- cassiterite (SnO₂), biaxially strained by +3% in the (001) plane: GW (G₀W₀@PBE) calculated band gap 2.1 eV [measured: unstrained SnO2 (rutile, P42/mnm): band gap = 3.5 eV]
- rock-salt RbI, pressure: 4 GPa: GGA-PBE calculated band gap 4.3 eV [measured: RbI (rocksalt, Fm-3m) at ambient pressure: band gap = 6.1 eV]
- bromellite (BeO), pressure: 12 GPa: WC calculated band gap 8.0 eV [measured: BeO (P63mc) at ambient pressure: band gap = 10.6 eV]
- 2H-SiC, under +1.5% shear between [0001] and [11-20]: GGA-PBEsol calculated band gap 2.1 eV [measured: unstrained SiC (2H, P63mc): band gap = 3.2 eV]
- rock-salt RbH (Fm-3m): GW (G₀W₀@PBE) calculated band gap 5.3 eV [measured: band gap = 4.91 eV (powder, optical transmission)]
- BiAgCs₂Br₆ (Fm-3m, No. 225), pressure: 3 GPa: HSE06@PBE calculated band gap 2.0 eV [measured: BiAgCs2Br6 (double perovskite, Fm-3m) at ambient pressure: band gap = 1.95 eV]
- AlAs, at the lattice parameters of GaAs: GW (G₀W₀@PBE) calculated band gap 2.1 eV [measured: unstrained AlAs (F-43m): band gap = 2.16 eV (approximate)]
- rock-salt CaSe (Fm-3m): HSE06@PBE calculated band gap 3.1 eV [measured: band gap = 3.85 eV]
- B2 RuAl (Pm-3m): r²SCAN calculated band gap 0.0 eV [measured: band gap = 0 eV (metallic, no gap)]
- SnSi3 (P-4m2): GLLB-SC calculated band gap 0.4 eV
- zinc-blende CdS (F-43m): PBE0 calculated band gap 2.8 eV [measured: band gap = 2.42 eV (sphalerite, 298 K)]
- zinc-blende AlP: GW (G₀W₀@LDA) calculated band gap 2.4 eV [measured: band gap = 2.45 eV (300 K, indirect absorption edge)]
- AlB2-type TiB2 (P6/mmm), at 4.5 GPa: r²SCAN calculated band gap 0.0 eV [measured: TiB2 (P6/mmm) at ambient pressure: band gap = 0 eV (a metal, no gap)]
- rock-salt BaS (Fm-3m), -1.5% biaxial strain in the (111) plane: GW (G₀W₀@PBE) calculated band gap 3.4 eV [measured: unstrained BaS (NaCl type, Fm-3m): band gap = 3.81 eV (single crystal, 2 K, indirect, X conduction band to Gamma valence band)]
- AlCuPt₂ (P4/mmm, No. 123): DFT-LDA calculated band gap 0.0 eV
- HfOs (Pm-3m): GGA-PBE calculated band gap 0.0 eV